DFT results

AgLaO2 [R-3m], -2% uniaxial strain along [0001] | DFT-LDA | lowest optical phonon at the zone centre (negative if imaginary): 86.91 cm⁻¹
HfN [P63/mmc], +1.2% uniaxial strain along [0001] | GGA-PBEsol | volume: 12 Å³ per atom [expt.: unstrained HfN (Fm-3m): volume = 11.53 Å³/atom (diffraction)]
Se8TiZr3 [I-42m] | GGA-PBEsol (remark: doubtful: the gap is so narrow that the bands may be inverted) | mean electron mass: 0.26 electron masses
HfO8Ti3 [Immm], +2.4% biaxial strain in the (001) plane | GGA-PBE | hole mass (harmonic mean over directions): 2.451 m_e | energy relative to the unstrained cell: 21.04 meV/atom | mean in-plane stress, positive in tension: 12.28 GPa
AgCu2Sn [F-43m] | PET-OMat-S (machine-learned potential) (remark: without LO-TO splitting) | top optical phonon: 154 cm⁻¹
InS [Fm-3m] | r²SCAN+D3(BJ) (remark: doubtful: it includes the strain energy of another functional's geometry) | energy relative to the P63/mmc structure: 141.4 meV/atom
Br3Cs2I3Ti [R3m] | r²SCAN | density: 4.299 g/cm³ | mean distance to the nearest neighbour: 2.926 Å | lattice constant a: 8.030 Å | lattice constant c: 19.38 Å | mean distance from the Ti site to its 6 nearest neighbours: 2.648 Å
TaNbC2 [R-3m], +0.75% biaxial strain in the (0001) plane | DFT-LDA | density of states within about 0.2 eV of the Fermi level: 0.335 states/eV per atom | mean Fermi velocity: 7.568 10⁵ m/s | energy relative to the unstrained cell: 2.048 meV/atom | mean in-plane stress, positive in tension: 4.728 GPa
AuBr2Cu [P3m1], on the lattice of AuCuCl2 | GGA-PBE | mean distance to the nearest neighbour: 2.356 Å | mean distance from the Br site to its first shell of neighbours: 2.381 Å
Ge3Si7 [R3m], +0.8% biaxial strain in the (010) plane | Tersoff (force field) | volume: 21 Å³ per atom
KCuVN2 [P-4m2], +2% uniaxial strain along [110], other dimensions held | SevenNet-0 (machine-learned potential) | energy relative to the unstrained cell: 2.556 meV/atom | uniaxial stress, positive in tension: 2.644 GPa
GaN2Sc [P3m1], on the lattice of InGaN2 | PBEsol+SOC (remark: doubtful) | hole mass (harmonic mean over directions): 0.873 m_e
Sr2GaVN4 [P4mm] | GGA-PBEsol | density of states within about 0.2 eV of the Fermi level: 0.094 states/eV per atom
In4AsSb3 [P-4m2] | PBE+D3(BJ) (remark: without LO-TO splitting) | top optical phonon: 196 cm⁻¹
LaO3Sc [P2/m] | WC | mean electron mass: 1.29 electron masses
AlGa2In3N6 [P3m1] | GGA-PBEsol | volume: 13 Å³ per atom